KAgZn3O4 (space group Cm) | PBEsol | volume per atom: 13.3 Å³ per atom
PbPtO4 (space group I41md) | LDA | volume per atom: 11.9 Å³ per atom
NbCr2 (space group I41/amd) | r2SCAN | volume per atom: 13.8 Å³ per atom; vs measured: NbCr2 (Fd-3m): volume = 14.13 Å³/atom (diffraction)
NbMo2In9 (space group Fmmm) | r2SCAN | volume per atom: 20.3 Å³ per atom
ScZn3InO6 (space group R3m), at 2 GPa | r2SCAN | volume per atom: 12.2 Å³ per atom
LaRh2P2 (space group I4/mmm) | SCAN | volume per atom: 17.7 Å³ per atom
RhAl3S6 (space group R-3) | PET-OMat-S (machine-learned potential) | volume per atom: 17.8 Å³ per atom
ZrNbNiSi3 (space group Amm2) | PBEsol | volume per atom: 15.2 Å³ per atom
Al3NPAs (space group P3m1), at a pressure of 16 GPa | PBEsol | volume per atom: 15.4 Å³ per atom
RuAl3 (space group P4/nmm) | PBEsol | volume per atom: 14.3 Å³ per atom
Zr4V3CrGe4 (space group C2/m) | PBEsol | volume per atom: 16.3 Å³ per atom
Cu2In (space group R3m) | BEEF-vdW | volume per atom: 16.8 Å³ per atom
NbVF6 (space group I4/mmm), -0.5% uniaxial strain parallel to [110] | CHGNet 0.3.0 (machine-learned potential) | volume per atom: 17.0 Å³ per atom
Mo2SSeTe2 (space group R3m), (0001) plane strained biaxially by -2.4% | r2SCAN+rVV10 | volume per atom: 21.4 Å³ per atom
RbPSe3 (space group Immm) | PBEsol | volume per atom: 29.6 Å³ per atom; vs measured: RbPSe3 (P3121): volume = 29.22 Å³/atom (100 K, diffraction)
GaCl2Br (space group C2/m), at a pressure of 3 GPa | PBEsol+D3(BJ) | volume per atom: 24.1 Å³ per atom